Q: What does PBEsol give for hexagonal TiSi (space group #194)?
A: The average volume per atom is 16.4 Å3/atom.

Q: What does CHGNet 0.3.0 (machine-learned potential) give for Dy2O2Te (space group I4/mmm) (+1.5% biaxial strain in the (001) plane)?
A: The average volume per atom is 19.5 Å3/atom.
In experiments on unstrained Dy2O2Te (I4/mmm), the volume is 19.09 Å³/atom (diffraction).

Task: estimate the RPBE result for tetragonal BaPdNiAs2 (space group #119) (+1% biaxial strain in the (110) plane).
Answer: average volume per atom 22.7 Å3/atom

Q: What does SevenNet-0 (machine-learned potential) give for trigonal Mg2ZnO3 (space group #164) (+2% uniaxial strain along [0001])?
A: The average volume per atom is 9.9 Å3/atom.

Task: estimate the PBEsol result for trigonal CrMoN2 (space group #164) (+2% biaxial strain in the (0001) plane).
Answer: average volume per atom 9.1 Å3/atom

Q: What does PBE give for La2Co3Ni9P7 (space group P-6)?
A: The average volume per atom is 12.9 Å3/atom.

Q: What does r2SCAN+D4 give for trigonal Te (space group #152) (-1% uniaxial strain along [1-100])?
A: The average volume per atom is 34.7 Å3/atom.
Measurements on unstrained Te (P3121) find a volume of 33.94 Å³/atom (diffraction).

Task: estimate the PET-OMAD-S (machine-learned potential) result for trigonal In2HfZrSi2 (space group #164) (at 4 GPa).
Answer: average volume per atom 18.2 Å3/atom

Task: estimate the PBE result for Ga3AlN4 (space group Pmc21) (-3% uniaxial strain along [100]).
Answer: average volume per atom 11.3 Å3/atom

Q: What does PBE give for cubic LaTiO3 (space group #221)?
A: The average volume per atom is 12.4 Å3/atom.
In the lab, LaTiO3 (Pm-3m) shows a volume of 12.05 Å³/atom (diffraction).

Task: estimate the optB88-vdW result for rutile SnO2 (space group #136).
Answer: average volume per atom 12.7 Å3/atom
Experiment gives it a volume of 11.97 Å³/atom (diffraction).

Q: What does PET-OMat-S (machine-learned potential) give for MgZnGaAl3O8 (space group R3m) (-1.6% biaxial strain in the (0001) plane)?
A: The average volume per atom is 9.8 Å3/atom.

Q: What does PBEsol give for monoclinic LiNiO2 (space group #12) (at 10 GPa)?
A: The average volume per atom is 7.7 Å3/atom.

Q: What does PBEsol give for tetragonal Ca2MoFeSi2 (space group #115) (at 1.5 GPa)?
A: The average volume per atom is 19.1 Å3/atom.

Task: estimate the PET-OMat-S (machine-learned potential) result for monoclinic MnZnS2 (space group #8) (+1% biaxial strain in the (010) plane).
Answer: average volume per atom 21.4 Å3/atom

Q: What does PBEsol give for tetragonal TaVSe5 (space group #107) (at 8 GPa)?
A: The average volume per atom is 22.0 Å3/atom.